## FeK₂P₂O₇ (space group P4̄2₁m)
r2SCAN+U results
mean atomic volume: 15.1 A^3/atom

## LiCrSe2 (space group Pnnm)
r²SCAN results
remark: the magnetic order is undecided
magnetic moment per atom: 0.75 μB/atom

## NbCsF₆ (space group P3m1)
PBE0 results
mean atomic volume: 23.7 A^3/atom
measured: NbCsF6 (R-3): volume = 18.22 Å³/atom (diffraction)

## CdSr₂Li (space group Fm3̄m)
r²SCAN results
mean atomic volume: 34.7 A^3/atom

## PbPt₈ (space group I4/mmm)
r²SCAN results
incompressibility: 234 GPa

## SrAgF4 (space group I4/mcm)
r²SCAN results
theoretical density: 4.89 g/cm^3
cohesive energy: 4.16 eV per atom

## IrSnS (space group P2₁/c)
PBEsol results
magnetic moment per atom: 0.00 μB/atom

## NbTa₂Si (space group I4̄)
PBE results
theoretical density: 11.74 g/cm^3
cohesive energy: 7.36 eV per atom

## LiBiF6 (space group R-3)
PBE results
E_form: -2.17 eV per atom

## Cr₃KO₈ (space group C2/m)
r2SCAN+U results
maximum local magnetic moment: 2.30 Bohr magnetons
magnetization: 0.00 T
E(lowest non-FM order) − E(FM): -6.2 meV per magnetic atom

## SnMnLi₃P₃ (space group Pmmn)
r²SCAN results
mean atomic volume: 18.7 A^3/atom

## BaGe₂ (space group P4₃32)
r²SCAN results
theoretical density: 5.60 g/cm^3
decomposition energy (negative if stable): 50 meV per atom
cohesive energy: 3.85 eV per atom
measured: BaGe2 (orthorhombic BaSi2 type, Pnma): density = 5.14 g/cm³

## LuCuMg3S5 (space group Imm2)
r²SCAN results
magnetic moment per atom: 0.00 μB/atom

## YAsOCl (space group P-3m1)
r2SCAN+rVV10 results
theoretical density: 4.20 g/cm^3
decomposition energy (negative if stable): 24 meV per atom
cohesive energy: 5.50 eV per atom

## NiMn2Cl6 (space group P-1)
r2SCAN+U results
maximum local magnetic moment: 4.47 Bohr magnetons
magnetization: 0.60 T
E(lowest non-FM order) − E(FM): -21.4 meV per magnetic atom

## CrCdTlF₅ (space group Pmmm)
r2SCAN+U results
calculated minimum direct energy gap: 2.93 eV

## ordered Cs₀.₅Rb₀.₅InI₃ (space group Fm3̄m)
r2SCAN+rVV10 results
E_form: -1.04 eV per atom

## Ni₃Mn₂La (space group P6/mmm)
r²SCAN results
E_form: -0.24 eV per atom

## Pd₂Mg₁₅Ba₂ (space group R3̄m)
r²SCAN results
E_form: -0.10 eV per atom

## BeK₂Cs₂P₂ (space group R3̄m)
r2SCAN+rVV10 results
calculated band gap: 1.61 eV

## Bi2Te3 (space group P-3m1)
HSE06 results
calculated band gap: 0.87 eV
measured: Bi2Te3 (rhombohedral, R-3m): band gap = 0.14 eV (ceramic, 300 K, FTIR optical absorption)

## AgKF₄ (space group I4/mcm)
PBE results
magnetic moment per atom: 0.00 μB/atom

## Eu₃As₂O₆ (space group R3̄m)
r²SCAN results
E_form: -2.39 eV per atom

## TaCuS₃ (space group Pnma)
r2SCAN+D4 results
E_form: -0.87 eV per atom

## FeZr2S4 (space group Cm)
r²SCAN results
magnetic moment per atom: 0.00 μB/atom

## Co₂Cs₂O₅ (space group P2₁)
r2SCAN+U results
theoretical density: 4.04 g/cm^3

## Mo₃Al₅Be₄O₁₆ (space group Pm)
r2SCAN+U results
incompressibility: 222 GPa

## SrScO3 (space group Pnma)
PBE results
maximum local magnetic moment: 0.32 Bohr magnetons
magnetization: 0.17 T
abs((N_↑ − N_↓)/(N_↑ + N_↓)) at E_F: 100 %
E(lowest non-FM order) − E(FM): 18 meV per magnetic atom

## Cs₄Si₅ (space group I4)
r²SCAN results
E_form: -0.08 eV per atom

## GeS (space group R3m)
PBE results
theoretical density: 4.12 g/cm^3
cohesive energy: 3.62 eV per atom
measured: GeS (Pnma): cohesive energy = 715 kJ/mol (heats of formation); GeS (amorphous): density = 3.31 g/cm³

## Co₃O₆H (space group Pmn2₁)
r²SCAN results
maximum local magnetic moment: 0.39 Bohr magnetons
magnetization: 0.30 T
E(lowest non-FM order) − E(FM): 30 meV per magnetic atom

## TaKS₃ (space group P2₁)
HSE06 results
calculated minimum direct energy gap: 0.86 eV